Calculated properties

Compound; Symmetry; System; Method; Remark; Calculated smallest direct gap [eV]; observed
In₂SeS; R3m, #160; -; HSE06@PBE; -; 0.969; -
lead monoselenide; -; (110)-oriented slab, thickness of about 15 Å, with substitution of the outermost Pb by Cd; DFT-PBEsol; doubtful: the gap is so narrow that the bands may be crossed or inverted; 0.472; -
HfPtS4; P2/m; sheet, 1 layer; DFT-PBEsol; -; 1.032; -
indium mononitride; -; (101̄0)-oriented slab, thickness of about 12 Å, with substitution of the outermost In by B; DFT-PBEsol; doubtful: the gap is so narrow that the bands may be crossed or inverted; 0.054; -
(100) indium monochloride surface; Cmcm, #63; film thickness 8.6 Å; DFT-PBEsol; -; 1.439; -
(010) TaNbO₅ surface; P2₁/m, #11; film thickness 3.8 Å; DFT-PBEsol; -; 2.890; -
ReSTe; F4̄3m, #216; -; DFT-PBEsol; doubtful: the gap is so narrow that the bands may be crossed or inverted; 0.680; -
(112̄0) AuInSe₂ surface; R3m, #160; film thickness 4.3 Å; DFT-PBE; -; 1.892; -
(001) GeSiO₄ surface; P4̄2₁m, #113; film thickness 11.1 Å; HSE06@PBE; -; 2.784; -
(112̄0) lithium zinc antimonide surface; P6₃mc, #186; film thickness 8.7 Å; HSE06@PBE; -; 1.379; -
(110) Sc₃InN₄ surface; P4/mmm, #123; film thickness 4.6 Å; HSE06+D3(BJ)-ATM; -; 1.879; -
(112̄0) Cd₂ZnS₃ surface; P3m1, #156; film thickness 8.1 Å; GLLB-SC; -; 3.364; -
Sb₃GaSeS₃Te₂; Cm, #8; 2D sheet, 2-layer-thick film; HSE06@PBE; -; 0.494; -
α-germanium(II) selenide; -; 2D sheet, 4-layer-thick film; DFT (LDA); -; 0.520; GeSe (Pnma): smallest direct gap = 1.52 eV (nanostructure, 4 layers, diffuse reflectance)
(112̄0) CdHgS₂ surface; P3m1, #156; film thickness 8.4 Å; PBE+D3(BJ); -; 1.594; -
(110) KInS₂ surface; I4̄2d, #122; film thickness 5.1 Å; DFT-PBE; -; 2.792; -